Crystal  Space group  Case  Method  Remark  Result  experiment
ZnBeSe<sub>2</sub>(110) surface  Pm  -  r²SCAN  -  surface energy 0.39 J/m²  -
Nd<sub>3</sub>Er<sub>4</sub>Pt<sub>3</sub>  P6<sub>3</sub>mc  -  r²SCAN  -  volume 27.2 Å³ per atom  -
Rh<sub>2</sub>Ge<sub>3</sub>Te<sub>3</sub>  P1  -  r2SCAN+rVV10  -  bulk modulus 99 GPa  -
Ti<sub>5</sub>O<sub>7</sub>(401) surface  C2/m  -  r²SCAN  -  surface energy 1.12 J/m²  -
Y<sub>6</sub>NbO<sub>12</sub>  R-3  -  r²SCAN  -  density 5.29 g/cm³; energy above competing phases 30 meV/atom; cohesive energy 7.05 eV/atom; states at Fermi level 0.45 per eV per atom  -
ZnTa<sub>3</sub>S<sub>6</sub>  P6<sub>3</sub>/mcm  -  GGA-PBEsol  -  bulk modulus 75 GPa  -
Li4Sc3Zr7Ir8Cu3Sn6Sb4  P2  (32-1) surface  r²SCAN  may be polar  surface energy 1.55 J/m²  -
Ni<sub>6</sub>SnSb  Pmm2  -  r²SCAN  -  volume 12.5 Å³ per atom  -
Ag<sub>47</sub>S<sub>24</sub>I(101) surface  P2/m  -  r²SCAN  -  surface energy 0.25 J/m²  -
Na<sub>2</sub>Hf<sub>6</sub>N<sub>7</sub>(0001) surface  R-3m  -  r2SCAN+rVV10  -  work function 3.70 eV  -
ScNiAl<sub>2</sub>  Cmcm  -  r²SCAN  -  bulk modulus 114 GPa  -
Ca<sub>5</sub>V<sub>3</sub>O<sub>13</sub>  P6<sub>3</sub>/m  element: V  PBEsol+U+V (U and V by linear response)  -  band gap by PBEsol+U+V 0.74 eV  -
CsKBi<sub>2</sub>Nb<sub>2</sub>WO<sub>12</sub>  C2  -  r²SCAN  -  formation energy -2.26 eV per atom  -
CdZn3O4  P3m1  -  r²SCAN  -  formation energy -1.48 eV per atom  -
stannite Cu2ZnSiS4  I-42m  -  r²SCAN  -  magnetic moment 0.00 μB per atom  -
Ca<sub>2</sub>WTeO<sub>8</sub>  I-4  -  r²SCAN  -  formation energy -2.39 eV per atom  -
Sc<sub>4</sub>C<sub>2</sub>SbHF  P6<sub>3</sub>mc  -  r²SCAN  -  magnetic moment 0.00 μB per atom  -
Cd<sub>30</sub>SiSe<sub>32</sub>  P-43m  interstitial copper  r2SCAN+rVV10  -  change of the cell's net moment with one Cu atom added 0.00 μB  -
GdAg<sub>8</sub>Ga<sub>7</sub>O<sub>8</sub>S<sub>8</sub>  P1  -  r²SCAN  -  shear modulus 11 GPa; Young's modulus 32 GPa  -
MgIrZn  Imma  -  r²SCAN  -  shear modulus 60 GPa; Young's modulus 158 GPa  -
NaCaMgZrCo<sub>3</sub>Si<sub>3</sub>  P4mm  -  r2SCAN+rVV10  -  calculated band gap 0.00 eV  -
LiTaO<sub>3</sub>(101) surface  Pnma  -  r²SCAN  -  surface energy 0.87 J/m²  -
GeSe  R-3m  -  r2SCAN+rVV10  -  volume 23.7 Å³ per atom  GeSe (Pnma): volume 22.91 Å³/atom (diffraction)
SrAgSF  P4/nmm  -  a fit to the RPA's screening (on r2SCAN's bands)  -  inverse range of the screening 1.36 Å⁻¹  -